We ran r²SCAN+rVV10 on TlO(OH) (Cmc2_1) (species: H2O) and found that its energy given off on taking up H2O is 0.72 eV per molecule and its mass that the first step takes up as H2O is 7.6 %.
We ran HSE06 on alphaII-VO(PO4) and found that its computed band gap is 3.67 eV.
When Ag2ZnSiO4 (Pc) is calculated with DD-r²SCANH with spin-orbit coupling, the excess of the least direct gap over the band gap by DD-r2SCANH is 0.11 eV.
When keutschite (AgCu2AsS4) is calculated with HSE06+D3, the computed least direct gap is 1.57 eV, the computed band gap with spin-orbit coupling is 1.56 eV, the density is 4.83 g/cm³ and the energy above competing phases is -3 meV/atom.
We ran r2SCAN on the (111) surface plane of LuPa3N4 (lutetium protactinium nitride) (P4/nmm) and found that its work function is 2.34 eV.
We ran r²SCAN+rVV10 on LiZn2InTe4 (lithium zinc indium telluride) (P222_1) and found that its shear modulus is 18 GPa and its Young's modulus is 46 GPa.
When NaNbO3 (sodium niobium oxide) (Pnma) is calculated with r2SCAN, the volume is 11.7 Å³ per atom. In experiments on NaNbO3 (Pbcm), the volume is 11.89 Å³/atom (diffraction).
When SrBeSbH (P3m1) is calculated with G0W0 from r²SCAN (with r²SCAN's spin-orbit coupling added), the computed least direct gap by G0W0 with spin-orbit coupling is 2.96 eV and the computed excess of the least direct gap over the band gap by G0W0 with spin-orbit coupling is 0.80 eV.
We ran r²SCAN+rVV10 on Ge2NbMo2Te5 (I-42m) and found that its energy of formation is -0.23 eV per atom.
We ran r2SCAN on MgPt4P (magnesium platinum phosphide) (P4/mmm) and found that its density is 13.91 g/cm³, its energy above competing phases is 160 meV/atom, its cohesive energy is 5.16 eV/atom and its states at Fermi level is 0.74 per eV per atom.
When AgVMoTeO8 (P-1) is calculated with HSE06, the computed band gap is 3.48 eV.
We ran r2SCAN on HfTa2C3 (hafnium tantalum carbide) (C2/m) and found that its shear modulus is 225 GPa and its Young's modulus is 544 GPa.